Calculated properties

Formula	Symmetry	Case	measured	Method	Remark	Result
CdZn2O3	Cm	-	-	PBE	-	calculated band gap 0.15 eV
Ni2PAs	C2/m	external pressure of 4 GPa	-	PBEsol	-	density of states at the Fermi level 0.426 states/eV per atom
Mg3CdZn2O6	Cm	+3% uniaxial strain along [010]	-	PBEsol	-	unit-cell parameter a 17.11 Å; length of lattice vector b 3.406 Å; unit-cell parameter c 5.191 Å; volumetric mass density 4.524 g/cm^3; mean nearest-neighbor separation 1.988 Å; shortest Zn–neighbor distance in the first coordination shell 1.967 Å
Ni2In3	P-3m1	-	-	r2SCAN+rVV10	-	electronic DOS in a window of about ±0.2 eV centered on the Fermi energy 0.334 states/eV per atom
Fe2BiSb2O7	P2_1	-	-	PBE+U	-	unit-cell parameter a 5.938 Å; length of lattice vector b 5.864 Å; unit-cell parameter c 9.908 Å; lattice angle β of the conventional cell 104.4 deg
Hg6S5Se	P-4m2	-	-	PET-OMAD-S+D3(BJ) (machine-learned potential)	-	formation energy from the elements -0.21 eV/atom
wurtzite AlSb	P63mc	-	AlSb (F-43m): volume = 28.86 Å³/atom (diffraction)	PBE	-	cell volume per atom 30.0 Å3/atom
CuO	P4_2/mmc	+2.4% (001) biaxial strain	unstrained CuO (C2/c): volume = 9.85 Å³/atom (diffraction)	PBEsol	-	cell volume per atom 11.0 Å3/atom
Ga2AlP3	Cc	-	-	SevenNet-0 (machine-learned potential)	-	formation energy from the elements -0.50 eV/atom
La2Co17C3	R-3m	-	-	PBE	-	largest single-site spin moment (m_max) 1.750 μ_B
hcp Os	-	uniaxial strain ε = +1% along [11-20]	-	PET-OMat-S (machine-learned potential)	-	softest optical mode frequency at q = 0 (negative if unstable) 158.7 cm-1
Cu2NiAg	F-43m	external pressure of 10 GPa	-	PET-OMat-S (machine-learned potential)	-	cell volume per atom 12.3 Å3/atom
In2CrF5	Cmcm	-	-	PBE+U	-	cell volume per atom 20.6 Å3/atom
LiInS2	R3m	-	-	PET-OMat-S (machine-learned potential)	-	elastic modulus C44 11.09 GPa; isotropic Poisson ratio (VRH) 0.296; longitudinal wave velocity of the polycrystalline aggregate 3.985 km/s; transverse elastic wave velocity in the polycrystal 2.147 km/s; θD from the mean sound velocity 249.3 K
MgMnSeTe	Pmm2	-	-	LDA	-	hole conductivity effective mass (directional harmonic mean) 0.771 mₑ; largest single-site spin moment (m_max) 4.459 μ_B
NaAu7O4	C2/m	-	-	PBEsol0	-	calculated band gap 2.35 eV
GeSiO4	I4_1md	-	-	PBEsol	-	hole conductivity effective mass (directional harmonic mean) 1.290 mₑ
rutile GeO2	-	-	volume = 9.23 Å³/atom (diffraction)	PBE	-	cell volume per atom 9.9 Å3/atom
Ru3Co6Ni5	P3m1	-	-	PBEsol	-	magnetic moment 0.71 μ_B/atom
SnPI	Cm	+1.12% shear strain between [010] and [001]	-	LDA	-	hole conductivity effective mass (directional harmonic mean) 0.611 mₑ
Dy2CoC4	Ibam	-	-	PBE	-	unit-cell parameter a 7.435 Å; length of lattice vector b 9.642 Å; unit-cell parameter c 5.055 Å
K2MgPtF6	I4/mmm	external pressure of 5 GPa	-	B3LYP	-	calculated minimum direct energy gap 4.152 eV
ScPb2NbO6	Amm2	-	ScPb2NbO6 (alloy, Pm-3m): band gap = 3.2 eV (optical absorption edge)	HSE06	-	calculated band gap 3.86 eV
Ba2MnO3	C2/c	-	-	PBE+U	-	largest single-site spin moment (m_max) 4.440 μ_B
AgAuSn	I4/mmm	-	-	MACE-MPA-0 (machine-learned potential)	-	formation energy from the elements -0.12 eV/atom
VTiSi	F-43m	-	-	PBEsol	-	formation energy from the elements 0.44 eV/atom
W2Ti2SeSTe6	Pm	+1.5% (001) biaxial strain, out-of-plane dimension fixed	-	rev-vdW-DF2	-	electronic DOS in a window of about ±0.4 eV centered on the Fermi energy 0.433 states/eV per atom; E_strained − E_unstrained 4.190 meV per atom; average of the two in-plane principal stresses (tension taken as positive) 1.882 GPa
L12 NbRu3	-	-	-	r2SCAN+rVV10	-	elastic modulus C44 182.9 GPa; isotropic Poisson ratio (VRH) 0.292; longitudinal wave velocity of the polycrystalline aggregate 6.547 km/s; transverse elastic wave velocity in the polycrystal 3.548 km/s; θD from the mean sound velocity 482.7 K
NbPBr	P-6m2	-	-	PBE	doubtful: it includes the strain energy of another functional's geometry	formation energy from the elements -0.43 eV/atom
HfTaSi4	F222	-	-	PET-OMAD-S (machine-learned potential)	without LO-TO splitting	highest phonon wavenumber at q = 0 (without LO–TO splitting) 392 cm-1
SnPbSeTe	R3m	uniaxial [0001] strain of -3.6%, laterally clamped	-	HSE06	-	calculated band gap 0.23 eV
WMoO6	P2_1/m	uniaxial strain ε = -3% along [001]	-	PBE	-	me* 0.53 mₑ